Simulation summary

We ran r²SCAN on orthorhombic Ba2BN2F [Pnma] and found that its highest lattice vibrational frequency is 1746 1/cm, its DOS-weighted average phonon frequency ω_av is 346 1/cm, its Debye temperature from the first moment of the phonon density of states is 663 K, its max. phononic bandgap width is 626 1/cm, its zero-point energy is 64.3 meV per atom and its constant-volume specific heat capacity at 298 K is 0.360 J g⁻¹ K⁻¹. When Ca3Sn2S7 [P63] is calculated with r2SCAN+rVV10, the averaged Ca self-IFC is 82 N/m, the averaged Sn self-IFC is 216 N/m and the averaged S self-IFC is 112 N/m. We ran r2SCAN+U on NaVSi2O6 [C2/c] and found that its constant-volume specific heat capacity at 298 K is 0.728 J g⁻¹ K⁻¹. When orthorhombic LaHf2F11 [Ibam] is calculated with r²SCAN, the constant-volume specific heat capacity at 298 K is 0.422 J g⁻¹ K⁻¹. We ran r²SCAN on tetragonal ZrO2 (zirconium oxide) [P4_2/nmc] and found that its pressure coefficient of the highest-frequency mode is 5.0 cm-1/GPa, its Grüneisen parameter of the highest-frequency mode is 1.42, its lowest mode gamma of vibrations at 50 cm-1 or higher is -1.71 and its bulk modulus is 182 GPa. Measurements on ZrO2 (P21/c) find a bulk modulus of 187 GPa (single crystal, average of single-crystal elastic constants from Brillouin scattering). We ran r2SCAN and r2SCAN+rVV10 on MgAl2Se4 [I-4] and found that its static dielectric constant ε_0 is 7.4. We ran r²SCAN on monoclinic Ti2NbC [C2/m] and found that its plasma frequency is 4.2 eV, its root-mean-square Fermi velocity is 0.35 ×10⁶ m/s, its ω_log is 16 meV, its Allen–Dynes root-mean-square phonon frequency ω_2 is 25 meV, its electron-phonon coupling constant λ times mean square phonon energy is 410 meV² and its phonon energy ħω where cumulative λ(ω) reaches λ/2 is 15 meV. When orthorhombic Co2(SeO3)F2 [Pnma] (300 K) is calculated with r2SCAN+U, the cubic anharmonic force as a percentage of the harmonic force at classical thermal displacements is 17, the four-phonon share of heat-carrying phonon scattering in per cent is 5 and the Wigner coherence term as a percentage of total κ_L is 10. We ran HSE06 + SOC on tetragonal BaMg2Sn2 [P4/nmm] and found that its intrinsic S at T = 300 K (DOS scattering model) is 5 μV/K, its intrinsic S at T = 600 K (DOS scattering model) is 4 μV/K and its intrinsic S at T = 900 K (DOS scattering model) is -2 μV/K. We ran r²SCAN on orthorhombic LaNi2Al5 [Immm] and found that its root mean square displacement (RMSD) of Al along the crystallographic a axis at 298 K is 0.079 Å, its rms vibrational amplitude of Al in the b direction at 298 K is 0.076 Å and its Al c-axis RMS displacement at 298 K is 0.087 Å. We ran r²SCAN on LaV3O9 [C2221] and found that its centre of the most intense infrared absorption band is 831 1/cm, its maximum IR mode intensity is 2607 km/mol, its ΣI_IR is 14444 km/mol and its maximum polar LO phonon wavenumber is 1039 1/cm. When n-type carriers in monoclinic Ca6Te5Se [C2/m] is calculated with r2SCAN + SOC, the absolute Seebeck coefficient S(T = 600 K) at doping level N = 1e+18 cm⁻³ is -578 μV/K, the absolute Seebeck coefficient S(T = 600 K) at doping level N = 1e+19 cm⁻³ is -381 μV/K, the absolute Seebeck coefficient S(T = 600 K) at doping level N = 1e+20 cm⁻³ is -192 μV/K and the absolute Seebeck coefficient S(T = 600 K) at doping level N = 1e+21 cm⁻³ is -54 μV/K.